Calculated properties

- B4AlNAs4 (R3m): DFT (PBEsol) lowest optical phonon at the zone centre (negative if imaginary) 82.60 cm⁻¹
- In4GaAs2P3 (I-4m2): SevenNet-0 (machine-learned potential) elastic constant C44 28.70 GPa
- cadmium chloride, free-standing 2D crystal, -0.8% biaxial strain in its plane: DFT-LDA electron affinity 4.0 eV
- lead zirconate (Cmcm), +2.4% uniaxial strain along [100]: PET-OMat-S (machine-learned potential) energy relative to the unstrained cell 5.225 meV/atom, uniaxial stress, positive in tension 4.708 GPa
- Li12ReMoN8 (P-4m2): r2SCAN meta-GGA net moment 0.0 μB/atom
- CaZn3Se4 (Amm2): DFT (PBE) computed band gap 1.3 eV
- cubic cadmium selenide (F-43m): MACE-MPA-0 (machine-learned potential) shear modulus (Hill average) 12.49 GPa, Young's modulus (Hill average) 33.84 GPa, elastic constant C11 47.66 GPa, elastic constant C12 34.29 GPa, elastic constant C44 18.96 GPa, Poisson's ratio (Hill average) 0.354; vs experiment: CdSe (F-43m): Young's modulus = 53 GPa (film, on GaSb (211)B substrate, nanoindentation); CdSe (P63mc): shear modulus = 15.3 GPa, Poisson's ratio = 0.37
- tantalum diarsenide (I4/mmm): DFT-LDA density of states within about 0.2 eV of the Fermi level 0.440 states/eV per atom, mean Fermi velocity 8.983 10⁵ m/s
- MgCdZn2Te4 (Cm): DFT (PBEsol) (remark: doubtful) static permittivity 10
- InAl2N3 (Cc), -1.5% biaxial strain in the (001) plane: DFT (PBEsol) hole mass (harmonic mean over directions) 0.751 m_e, energy relative to the unstrained cell 6.693 meV/atom, mean in-plane stress, positive in tension -5.976 GPa
- Zn3Ag3AsP2 (P-6): DFT (PBE) density of states within about 0.2 eV of the Fermi level 0.282 states/eV per atom
- Fe5Co6Pt2Ni (P4mm): EAM (force field) (remark: without LO-TO splitting) top optical phonon 294 cm-1
- Zr2CN (P4/mmm), -1.5% uniaxial strain along [001]: DFT (PBEsol) (remark: without LO-TO splitting) top optical phonon 556 cm-1
- Ti2TaMoSi4 (Pmm2), +0.75% biaxial strain in the (001) plane: PET-OMAD-S (machine-learned potential) volume 15 Å³/atom
- Zn2SnGeO6 (R3): SevenNet-l3i5 (machine-learned potential) shear modulus (Hill average) 79.13 GPa, Young's modulus (Hill average) 206.9 GPa, elastic constant C11 316.0 GPa, elastic constant C12 146.1 GPa, elastic constant C13 110.7 GPa, elastic constant C33 258.3 GPa
- LaMn2Si2 (I4/mmm): DFT (PBEsol) density of states within about 0.2 eV of the Fermi level 0.625 states/eV per atom, spin polarisation near the Fermi level -15.14 %, largest spin moment on one atom 1.859 μB; vs experiment: ordered moment = 2.74 μB (for Mn, 4.2 K, neutron powder diffraction)
- TiCo2Ta (P4/mmm): rSCAN density of states within about 0.4 eV of the Fermi level 0.649 states/eV per atom, largest spin moment on one atom 1.368 μB
- MnZnSb2O7 (C2), +1.6% uniaxial strain along [010]: DFT-LDA net moment 0.5 μB/atom
- K4OI2 (I4/mmm), +2% biaxial strain in the (100) plane, other dimensions held: DFT (PBE) mean distance to the nearest neighbour 2.968 Å, shortest distance from I to its first shell of neighbours 3.765 Å, longest distance from I to its first shell of neighbours 3.828 Å
- monoclinic cobalt monogermanide, +1.2% biaxial strain in the (001) plane: DFT (PBEsol) longest distance from Ge to its first shell of neighbours 2.521 Å, strain normal to the (001) plane -0.741 %
- B1 cadmium telluride: PBE+D4 volume 28 Å³/atom; vs experiment: CdTe (F-43m): volume = 34.01 Å³/atom (diffraction)
- HfOS (P213): DFT (PBE) bulk modulus 138 GPa
- sodium thioarsenate (P-43m), on the lattice of Na3TaS4: DFT (PBEsol) static permittivity 3
- Hf2TiTaSi4 (Pmmm), at 12 GPa: SCAN density of states within about 0.2 eV of the Fermi level 0.436 states/eV per atom